Simulation summary

Within hybrid DFT (HSE06), the (010) facet of Co₅NiGa₆ in Cmmm, #65 (6.0 Å thick film) is found to have a calculated band gap of 0.00 eV.

Within hybrid DFT (HSE06), CuInSnTeSe₃ in P1, #1 is found to have a calculated band gap of 1.20 eV.

The (100) facet of palladium(IV) fluoride in Fdd2, #43 (6.9 Å thick film) was studied in HISS, where its calculated band gap equals 2.47 eV.

Within mBEEF, A15 V3Ir in Pm-3n is found to have a calculated band gap of 0.00 eV. Experiment gives V3Ir (Pm-3n) a band gap of 0 eV (A15, a metal, no gap).

Within PBEsol+DMFT, the (112̄0) facet of CoPtNi₃ in R3m, #160 (5.1 Å thick film) is found to have a calculated band gap of 0.00 eV.

The (001) surface of La4Zn2O in I4/mmm (14.6 Å film) was studied in hybrid DFT (HSE06), where its calculated band gap equals 0.00 eV.

Within HISS+SOC, hexagonal InGaO₃ in P6₃/mmc, #194 is found to have a calculated band gap of 4.38 eV. As measured, InGaO3 (β-Ga2O3 type, C2/m) has a band gap of 3.3 eV (approximate).

A slab model of the (110) surface of VFeGa (slab thickness of about 10 Å) was studied in HSE12, where its calculated band gap equals 0.00 eV.

The (112̄0) facet of CrMoCN in P3̄m1, #164 (5.5 Å thick film) was studied in PBEsol+DMFT, where its calculated band gap equals 0.00 eV.

Within hybrid DFT (HSE06), Ti3Ru2Cu in P4/mmm is found to have a calculated band gap of 0.00 eV.

Within DFT-PBEsol, aluminium arsenate in P2₁, #4 is found to have a calculated band gap of 4.17 eV.

Ga₅P₂Sb₃ in Imm2, #44 was studied in hybrid DFT (HSE06), where its calculated band gap equals 0.80 eV. As measured, GaP0.40Sb0.60 (alloy, zinc blende, F-43m) has a band gap of 1.04 eV (film, 300 K, spectroscopic ellipsometry).